DFT results

GW (G0W0@PBE) gives B1 AgBr (at p = 4 GPa) a calculated E<sub>g</sub>^dir of 4.139 eV. In experiments on AgBr (phase not stated) at ambient pressure, the smallest direct gap is 4.44 eV (4.2 K, exciton peak plus binding energy, optical absorption).
DFT (r2SCAN) gives B2 IrAl an average volume per atom of 13.4 Å^3/atom.
PET-OMAD-S (machine-learned potential) predicts that β-cristobalite SiO<sub>2</sub> (I-42d) (-3% (110) biaxial strain) has an average volume per atom of 14.4 Å^3/atom. Experiment gives unstrained SiO2 (P3221) a volume of 12.57 Å³/atom (diffraction).
DFT-PBEsol gives orthorhombic PtSi a K<sub>0</sub> of 197 GPa.
SevenNet-l3i5 (machine-learned potential) predicts that NbC (P-6m2) has a lowest zone-center optical phonon frequency (negative if imaginary) of 402.6 cm-1.
DFT-PBE predicts that WTa2Pt (P4/mmm) has a formation enthalpy of -0.28 eV per atom.
DFT (r2SCAN) gives W2CSi (P-6m2) a bulk resistivity × MFP, directional mean of 15.68 10⁻¹⁶ Ω m², a ρλ perpendicular to the c-axis of 20.51 10⁻¹⁶ Ω m², a c-axis resistivity scaling figure of merit (ρ<sub>0λ</sub>) of 10.65 10⁻¹⁶ Ω m², a polycrystalline Poisson's ratio ν (Hill average) of 0.245, a v<sub>L</sub> (polycrystal) of 6.342 km s⁻¹ and an aggregate shear-wave velocity V<sub>S</sub> of 3.684 km s⁻¹.
DFT-PBEsol gives bcc K a polycrystalline Poisson's ratio ν (Hill average) of 0.344. As measured, it has a Poisson's ratio of 0.35 (bcc, polycrystal, derived from measured elastic moduli).